Calculated properties

## SrPbZr<sub>2</sub>O<sub>6</sub> (Pmm2)
MACE-MPA-0 (machine-learned potential) results
volume: 15 Å³ per atom

## GaAl<sub>2</sub>N<sub>3</sub> (P3m1), P3m1 configuration, 33% heteroatomic pairs
MACE-MPA-0+D3(BJ) (machine-learned potential) results
volume: 11 Å³ per atom

## Ca2AsCl (P3m1), -1.5% biaxial strain in the (0001) plane
GGA-PBEsol results
volume: 29 Å³ per atom

## strontium digallide (SrGa<sub>2</sub>) (P6/mmm)
GGA-PBE results
volume: 26 Å³ per atom

## Fe<sub>4</sub>CoPt<sub>5</sub> (P4/mmm), uniaxially strained by -0.75% along [100]
EAM (force field) results
volume: 13 Å³ per atom

## B<sub>3</sub>NP<sub>2</sub> (P3m1)
GGA-PBE results
volume: 10 Å³ per atom

## BaSr<sub>2</sub>Sn<sub>3</sub>O<sub>6</sub> (C2)
LDA results
volume: 17 Å³ per atom

## Sr2ZrSnO6 (I4/m)
r²SCAN results
volume: 14 Å³ per atom

## CoNiGeSi (Pmm2), under biaxial strain of -2% in the (100) plane
SevenNet-0 (machine-learned potential) results
volume: 12 Å³ per atom

## ZnIn<sub>2</sub> (I4/mcm), uniaxially strained by +1.6% along [001]
PET-MAD-S 1.6 (machine-learned potential) results
volume: 22 Å³ per atom

## Sc2TaNbO8 (Pnc2)
GGA-PBEsol results
volume: 11 Å³ per atom

## HfZrSiGeO<sub>8</sub> (I-4m2), under biaxial strain of +2.4% in the (001) plane
GGA-PBE results
volume: 12 Å³ per atom

## CdHg3S2Se2 (P3m1)
GGA-PBEsol results
volume: 27 Å³ per atom

## SnSiO<sub>4</sub> (Cc), uniaxially strained by -1.2% along [010]
MACE-MPA-0+D3(BJ) (machine-learned potential) results
volume: 16 Å³ per atom

## MgZnHgTe<sub>3</sub> (Imm2)
r²SCAN results
volume: 33 Å³ per atom

## K<sub>4</sub>PCl (R-3m)
GGA-PBEsol results
volume: 37 Å³ per atom

## VTa<sub>2</sub>NbN<sub>4</sub> (P3m1), under an applied pressure of 3 GPa
PET-OMAD-S (machine-learned potential) results
volume: 12 Å³ per atom

## bismuth sodium titanate (NaBiTi<sub>2</sub>O<sub>6</sub>) (P4mm)
GGA-PBE results
remark: doubtful: it relaxed to a cell whose proportions differ from the given one's by over 8%
volume: 13 Å³ per atom

## In<sub>2</sub>AsP (P-4m2), under biaxial strain of +1.2% in the (001) plane
PET-OMAD-S (machine-learned potential) results
volume: 27 Å³ per atom

## SMoO<sub>6</sub> (P2<sub>1</sub>/m)
SevenNet-l3i5 (machine-learned potential) results
volume: 14 Å³ per atom
expt.: SMoO6 (C2/c): volume 14.08 Å³/atom (153 K, diffraction)

## lutetium tantalate (LuTaO<sub>4</sub>) (P-4m2), under an applied pressure of 4.5 GPa
CHGNet 0.3.0 (machine-learned potential) results
volume: 11 Å³ per atom
expt.: LuTaO4 (P2/c) at ambient pressure: volume 11.92 Å³/atom (diffraction)

## hafnium silicate (HfSiO<sub>4</sub>) (F-43m), under an applied pressure of 1.5 GPa
GGA-PBE results
volume: 23 Å³ per atom
expt.: HfSiO4 (I41/amd) at ambient pressure: volume 10.73 Å³/atom (diffraction)

## rock-salt silicon carbide
GGA-PBE results
volume: 8 Å³ per atom
expt.: SiC (R3m): volume 10.36 Å³/atom (diffraction)

## α-quartz silica (P3<sub>1</sub>21)
GGA-PBEsol results
volume: 13 Å³ per atom
expt.: volume 12.58 Å³/atom (298 K, diffraction)

## fluorite PrO<sub>2</sub> (Fm-3m), under an applied pressure of 8 GPa
GGA-PBEsol results
volume: 12 Å³ per atom
expt.: PrO2 (Fm-3m) at ambient pressure: volume 13.08 Å³/atom (diffraction)

## CoNiCuAl (F-43m)
GGA-PBEsol results
remark: not the ground state
volume: 11 Å³ per atom

## Ga<sub>3</sub>AsSb<sub>2</sub> (Imm2), uniaxially strained by +1% along [010]
BLYP results
volume: 30 Å³ per atom

## MgCdSSe (R3m), uniaxially strained by -2.4% along [0001]
GGA-PBEsol results
volume: 25 Å³ per atom

## Cu<sub>2</sub>InAlO<sub>4</sub> (P2/m), uniaxially strained by +1.5% along [010]
SevenNet-0+D3(BJ) (machine-learned potential) results
volume: 12 Å³ per atom

## platinum silicide (PtSi) (P6<sub>3</sub>mc)
PET-OMat-S (machine-learned potential) results
remark: doubtful: it relaxed to a cell whose proportions differ from the given one's by over 8%
volume: 19 Å³ per atom
expt.: PtSi (Pnma): volume 14.95 Å³/atom (diffraction)

## titanium dioxide-II (Pbcn), under biaxial strain of -1% in the (100) plane
rigid-ion Morse (force field) results
volume: 10 Å³ per atom
expt.: unstrained TiO2 (P42/mnm): volume 10.41 Å³/atom (diffraction)

## In<sub>3</sub>Te<sub>4</sub> (R-3m), under biaxial strain of +1.6% in the (0001) plane
PBE+D3(BJ) results
volume: 31 Å³ per atom